compound	space group	case	method	result	experiment
tetragonal NaNbO3	No. 127	-	CHGNet 0.3.0 (machine-learned potential)	atomic volume 12.5 Å³ per atom	NaNbO3 (Pbcm): volume 11.89 Å³/atom (diffraction)
ScGaN2	R-3m	+1% biaxial strain in the (10-10) plane, other dimensions held	PET-OMat-S (machine-learned potential)	ΔE vs. the undeformed cell 3.156 meV/atom; average of the two in-plane principal stresses (tension taken as positive) 4.595 GPa	-
Fe2CoPd	P-6m2	-	vdW-DF	mean density of states in a window of roughly ±0.2 eV centred on EF 1.249 states/eV per atom; average electron speed at the Fermi level 2.280 10⁵ m/s; spin polarization P close to the Fermi level -75.51 %; maximum site-projected spin moment 2.715 μ_B	-
Mn3Co3S8	No. 166	-	PBEsol	mean density of states in a window of roughly ±0.4 eV centred on EF 0.625 states/eV per atom; spin polarization P close to the Fermi level 10.32 %; maximum site-projected spin moment 2.714 μ_B	-
GaNb2AsS4	P-3m1	-	PBEsol	calculated band gap 0.00 eV	-
NiIn2	No. 164	-	r2SCAN	min. optical phonon freq. at Γ (imag. as negative) 61.97 cm-1	-
Ga4Al2N5Sb	No. 156	-	SevenNet-0 (machine-learned potential)	bulk modulus K 87 GPa	-
ScAlO3	No. 148	-	WC	CBM effective mass 2.70 m₀	-
W2Mo2SeTe7	P3m1	-	r2SCAN	calculated Eg^dir 0.768 eV	-
anti-NiAs-type NbN	-	-	rVV10	mean density of states in a window of roughly ±0.2 eV centred on EF 0.205 states/eV per atom; average electron speed at the Fermi level 4.192 10⁵ m/s	-
Ru2Ge3	No. 164	-	PBE	E_form -0.09 eV per atom	-
MnO	No. 166	uniaxial [11-20] strain of +1%	PBEsol	length of lattice vector c 7.259 Å; volumetric mass density 5.648 g/cm^3; average nearest-neighbor distance 2.173 Å; shortest Mn–neighbor distance in the first coordination shell 2.173 Å; longest Mn bond length in the first coordination shell 2.194 Å; average strain perpendicular to the loading direction -0.366 %	unstrained MnO (Fm-3m): density 5.45 g/cm³ (298 K); unstrained MnO (rhombohedrally distorted rock salt, R-3m): a = 3.149, c = 7.591 Å (powder, neutron total scattering)
KLuSn2O6	No. 38	-	PBE	CBM effective mass 0.20 m₀	-
Hf3AlC	No. 221	-	SevenNet-0 (machine-learned potential)	atomic volume 18.1 Å³ per atom	-
PdNiGe2	No. 31	uniaxial strain ∥ [010]: +2.4%, transverse dimensions constant	PBEsol	mean density of states in a window of roughly ±0.2 eV centred on EF 0.317 states/eV per atom; uniaxial normal stress (compression negative) 4.616 GPa	-
ZrSi2O6	No. 5	constrained to the GeSi2O6 lattice	PBE	average nearest-neighbor distance 1.662 Å; ⟨dNN⟩ (Zr site, 4-fold coordination) 1.956 Å	-